At the DFT-r2SCAN level, hexagonal ZrP (zirconium monophosphide) (P63/mmc) shows an average volume per atom of 19.2 Å3/atom. When ZrP (Fm-3m) is measured, the volume is 18.30 Å³/atom (diffraction).